DFT results

AlInMnNi intermetallic (space group #123) (+2% equibiaxial strain in (001)) was studied in DFT (PBE), where its V/N equals 14.8 Å³/atom.
When unstrained ScNbO4 (monoclinic wolframite-type, P2/c) is measured, the band gap is 4.8 eV (powder, UV-vis diffuse reflectance). the scandium niobium oxide ScNbO$_4$ (space group #65) (ε_[100] = +0.75%, uniaxial) was studied in DFT (PBE), where its computed E$_g$^dir equals 2.200 eV.
the vanadium tin titanium selenide VSnTiSe$_6$ (space group #156) was studied in MACE-MPA-0 (machine-learned potential) (remark: doubtful: it includes the strain energy of another functional's geometry), where its heat of formation equals -0.65 eV per atom.
Within mBJ, the lanthanum scandium aluminum oxide LaSc$_5$Al$_2$O$_{12}$ (space group #8) is found to have a directionally averaged hole effective mass (harmonic mean) of 2.748 m₀.
Within MACE-MPA-0 (machine-learned potential), SbAs (space group P2/m) is found to have a total energy with respect to the R3m-ordered phase of 18.42 meV per atom.
Within LAK, the manganese bismuth sulfide MnBi$_2$S$_4$ (space group #166) is found to have a net magnetization of 0.71 μ_B/atom.
MgAl$_2$ intermetallic (space group #227) was studied in DFT (PBEsol), where its density of states within about 0.2 eV of the Fermi energy equals 0.363 states/eV per atom.
Within MACE-MPA-0 (machine-learned potential), KLaNb2O6 (space group P4/mmm) (-1% biaxial strain in the (100) plane) is found to have a V/N of 13.3 Å³/atom.
the cobalt iridium nickel arsenide Co$_2$IrNiAs$_2$ (space group #189) (+1% equibiaxial strain in (0001)) was studied in DFT (PBE), where its V/N equals 13.2 Å³/atom.
Within MACE-MPA-0 (machine-learned potential), the strontium lead ruthenium oxide SrPbRu$_2$O$_6$ (space group #121) (+2% equibiaxial strain in (110)) is found to have an energy difference ΔE with respect to the unstrained lattice of 6.689 meV per atom and an average in-plane normal stress (+ tensile, − compressive) of 4.142 GPa.
the hafnium zirconium nitride HfZrN$_2$ (space group #5) was studied in DFT (PBEsol), where its density of states within about 0.4 eV of the Fermi energy equals 0.307 states/eV per atom.
Within PET-MAD-S 1.6+D3(BJ) (machine-learned potential), SnSiSSe$_3$ (space group #156) is found to have a Voigt–Reuss–Hill shear modulus of 20.25 GPa, a VRH Young's modulus of 51.38 GPa, an elastic modulus C$_{11}$ of 122.5 GPa, an elastic modulus C$_{12}$ of 49.75 GPa, an elastic modulus C$_{13}$ of 10.41 GPa and an elastic modulus C$_{33}$ of 32.51 GPa.
InAl2P2As (space group P3m1) (+1.12% shear strain between [1-100] and [11-20]) was studied in LAK, where its computed E$_g$^dir equals 1.818 eV.
In2GaSb2As (space group Imm2) was studied in DFT (r2SCAN), where its heat of formation equals -0.26 eV per atom.
Sn4S5Se3 (space group Cm) (-1% biaxial strain in the (001) plane) was studied in PET-MAD-S 1.6 (machine-learned potential), where its V/N equals 24.5 Å³/atom.
Within DFT (PBEsol), the hafnium zirconium titanium silicide HfZrTi$_2$Si$_4$ (space group #6) (ε_[010] = +1.5%, uniaxial) is found to have an energy difference ΔE with respect to the unstrained lattice of 2.103 meV per atom and an axial stress under uniaxial loading (tensile positive) of 3.017 GPa.